Calculated properties

LDA predicts that In4Se3 (space group Pnnm) has a formation energy of -0.40 eV per atom.
PBE0 predicts that tetragonal spinel LiZnNbO4 (space group P4322) has a formation energy of -2.36 eV per atom.
In the lab, PbSiO3 (P2/c) shows a formation enthalpy of -1144.9 kJ/mol (alamosite, 298.15 K). HSE06+D3 gives alamosite (PbSiO<sub>3</sub>) a formation energy of -2.26 eV per atom.
PBEsol predicts that V<sub>4</sub>Ba<sub>2</sub>Te<sub>3</sub>O<sub>18</sub> (space group C2/c) has a formation energy of -2.15 eV per atom.
Measurements on KN3 (I4/mcm) find a formation enthalpy of -0.33 kcal/mol. r²SCAN+rVV10 predicts that tetragonal KN<sub>3</sub> (space group I4/mcm) has a formation energy of -0.25 eV per atom.
PBE0 gives Ga<sub>3</sub>Ce<sub>3</sub>Ge<sub>2</sub>O<sub>10</sub>S<sub>3</sub> (space group P-62c) a formation energy of -2.31 eV per atom.
r2SCAN predicts that SnHf<sub>2</sub>C MAX phase (space group P6<sub>3</sub>/mmc) has a formation energy of -0.84 eV per atom.
As measured, Y2S3 (P21/m) has a formation enthalpy of -1180 kJ/mol (298 K). B3LYP gives δ-Y<sub>2</sub>S<sub>3</sub> (space group P2<sub>1</sub>/m) a formation energy of -2.43 eV per atom.
Measurements on AlTa2 (P42/mnm) find a formation enthalpy of -34.2 kJ/mol (298 K, Knudsen effusion mass spectrometry). RPBE predicts that σ-AlTa<sub>2</sub> has a formation energy of -0.25 eV per atom.
vdW-DF3-opt2 gives Nb2AlC MAX phase (space group P63/mmc) a formation energy of -0.57 eV per atom.
Experiment gives AsI3 (R-3) a formation enthalpy of -58.2 kJ/mol, or -0.151 eV/atom (D0_5, trigonal, 298 K). OFR2 predicts that AsI3 (space group R-3) (remark: it relaxed far from the starting structure) has a formation energy of -0.20 eV per atom.
As measured, NiSi (Pnma) has a formation enthalpy of -20.6 kcal/mol (298 K). HSEsol gives B31 NiSi a formation energy of -0.60 eV per atom.
r²SCAN+D3 gives Sn<sub>2</sub>Ir (space group Fm-3m) a formation energy of -0.32 eV per atom.
PBE predicts that TlHgCl3 (space group Pnma) (remark: it relaxed far from the starting structure) has a formation energy of -0.83 eV per atom.
optB88-vdW gives marcasite-type RuAs<sub>2</sub> a formation energy of -0.36 eV per atom.
Measurements on FeSO4·H2O (C2/c) find a formation enthalpy of -1243 kJ/mol for FeH2SO5 (298.15 K, compiled experimental value). r2SCAN gives szomolnokite (FeSO4·H2O) (space group C2/c) a formation energy of -1.35 eV per atom.
When Bi4GeTe7 (P-3m1) is measured, the formation enthalpy is -191 kJ/mol (quantitative DTA). B3LYP predicts that Bi4GeTe7 (space group P-3m1) (remark: it relaxed far from the starting structure) has a formation energy of -0.18 eV per atom.
BEEF-vdW gives Rb2ZrF6 (space group P-3m1) a formation energy of -3.56 eV per atom.
PBE+D3 gives CuBaSeF (space group P4/nmm) a formation energy of -2.05 eV per atom.
r²SCAN+D3 gives GdNO<sub>5</sub>H<sub>2</sub> (space group P2<sub>1</sub>) a formation energy of -1.64 eV per atom.
As measured, YbCl2 (Pbca) has a formation enthalpy of -184.5 kcal/mol (298 K, solution calorimetry). HSE06+D3 predicts that YbCl<sub>2</sub> (space group Pbca) has a formation energy of -2.67 eV per atom.
r²SCAN+D4 predicts that CdK<sub>3</sub>B<sub>5</sub>O<sub>10</sub> (space group P2<sub>1</sub>/c) has a formation energy of -2.42 eV per atom.
Measurements on V4O7 (P-1) find a formation enthalpy of -631 kcal/mol (298 K). optB86b-vdW gives V4O7 (space group P-1) a formation energy of -2.53 eV per atom.
Experimentally, LaPO4 (P21/c) has a formation enthalpy of -1994 kJ/mol (powder, 298 K, oxide melt solution calorimetry). PBEsol gives monoclinic LaPO<sub>4</sub> a formation energy of -3.11 eV per atom.